DFT results

formula & space group & system & measured & theory & remark & result \\
\hline
chalcopyrite ZnSiAs₂ & - & - & formation enthalpy = -92.9 kJ/mol & r2SCAN meta-GGA & - & formation energy from the elements -0.28 eV per atom \\
Pd₅Sn & C2 & - & - & r2SCAN meta-GGA & - & formation energy from the elements -0.35 eV per atom \\
ScIn₃O₆ & Pmn2₁ & - & - & DFT (PBEsol) & - & ω_max(Γ) of the simulation cell 607.8 1/cm \\
BaMg4Ga2Pb & P4/mmm & - & - & DFT-LDA & - & density of states N(E) averaged over approximately EF ± 0.2 eV 0.340 states/eV per atom \\
CuHg₂GaTe₃S & Cm & - & - & DFT (PBEsol) & - & bulk modulus B 52 GPa \\
SrZrAs₂O₈ & C2/m & at 4 GPa & - & r2SCAN meta-GGA & - & length of lattice vector a 8.026 angstrom; b-axis lattice constant 5.574 angstrom; lattice constant c 7.457 angstrom; calculated density 4.557 g/cc; ⟨dNN⟩ 1.776 angstrom; min. Zr–1NN distance 2.034 angstrom \\
AlBPSb & P3m1 & - & - & r2SCAN meta-GGA & - & V/N 19.5 Å³ per atom \\
Ba₄Hf₃O₁₀ & I4/mmm & - & - & r2SCAN meta-GGA & - & computed bandgap energy 4.20 eV \\
ordered BeCd₀.₂₅Zn₀.₇₅Te₂ & P3m1 & - & - & DFT (PBEsol) & - & single-crystal elastic constant C13 27.50 GPa; single-crystal elastic constant C33 118.7 GPa; single-crystal elastic constant C44 22.63 GPa; Poisson's ratio νH in the Hill approximation 0.277; longitudinal sound speed in the polycrystalline material 4.013 km/s; aggregate shear-wave velocity VS 2.229 km/s \\
ordered Rb₀.₅Na₀.₅CaP & P4mm & - & - & r2SCAN meta-GGA & doubtful & me* 0.64 m0 \\
Y₂VCu₃ & R3̄m & - & - & DFT (PBEsol) & - & aggregate shear-wave velocity VS 2.072 km/s; Debye temperature derived from elastic moduli 269.5 K \\
ordered Ba₀.₂₅Sr₀.₅Ca₀.₂₅Te & P2/m & +1% biaxial strain in the (100) plane, other dimensions held & - & r2SCAN meta-GGA & - & ⟨dNN⟩ 3.356 angstrom; min. Te–1NN distance 3.327 angstrom; d_max from Te to its first coordination shell 3.447 angstrom \\
Sr₂Ca₄TeSe₂S₃ & C2 & - & - & DFT (PBEsol) & - & ω_max(Γ) of the simulation cell 249.7 1/cm; ΔE_mix vs. C2 Sr₂Ca₄TeSe₅ and C2 Sr₂Ca₄TeS₅ 5.563 meV atom⁻¹; directional harmonic mean hole mass ⟨1/mh*⟩⁻¹ 0.434 m0 \\
Pd3Pt & I4/mmm & - & - & DFT (PBEsol) & - & basal-plane ρe-ph at room temperature 10.57 μΩ-cm; ρc (phonon-limited, 300 K) 13.04 μΩ-cm; total EPC strength λ 0.395; conduction-electron mean free path at room temperature 5.551 nm \\
ZnMoO4 & P21/c & -1.5% biaxial strain in the (001) plane, other dimensions held & unstrained ZnMoO4 (P2/c): highest zone-centre phonon = 878 cm⁻¹ (powder, FT-Raman) & r2SCAN meta-GGA & without LO-TO splitting & ω_max(Γ) 1008 1/cm \\
Mg₂ZnO₃ & P6̄m2 & +1% biaxial strain in the (0001) plane & - & r2SCAN meta-GGA & - & strain-induced change in total energy 1.661 meV atom⁻¹; average in-plane stress (tensile positive) 2.441 GPa \\